How well do first-principles methods describe arsenopyrite-type FeSbS?

### Volume
| source | value | notes |
|---|---|---|
| rev-vdW-DF2 | 16.51 Å³/atom | calculated |
| MACE-MPA-0 (machine-learned potential) | 16.58 Å³/atom | calculated |
| DFT-HSE06 | 16.09 Å³/atom | calculated |
| DFT-PBE | 16.7 Å³/atom | calculated |
| PET-OMat-S (machine-learned potential) | 16.63 Å³/atom | calculated |
| r²SCAN+rVV10 | 16.27 Å³/atom | calculated |
| DFT-r2SCAN | 16.45 Å³/atom | calculated |
| optB88-vdW | 17.26 Å³/atom | calculated |
| DFT-PBEsol | 15.98 Å³/atom | calculated |
| SevenNet-l3i5 (machine-learned potential) | 16.69 Å³/atom | calculated |
| DFT (LDA) | 15.56 Å³/atom | calculated |
| r²SCANh | 16.27 Å³/atom | calculated |
| PET-OMAD-S (machine-learned potential) | 15.97 Å³/atom | calculated |
| experiment | 16.59 Å³/atom | diffraction |
| experiment | 16.63 Å³/atom | diffraction |

### Density
| source | value | notes |
|---|---|---|
| DFT-PBE | 6.8 g/cm³ | calculated |
| DFT-PBEsol | 7.261 g/cm³ | calculated |
| DFT-r2SCAN | 7.05 g/cm³ | calculated |
| rev-vdW-DF2 | 7.03 g/cm³ | calculated |
| DFT-HSE06 | 7.211 g/cm³ | calculated |
| r²SCAN+rVV10 | 7.13 g/cm³ | calculated |
| r²SCANh | 7.13 g/cm³ | calculated |
| experiment | 6.72 g/cm³ | gudmundite, mineral, specific gravity |
| experiment | 6.978 g/cm³ | gudmundite, 298 K, X-ray diffraction |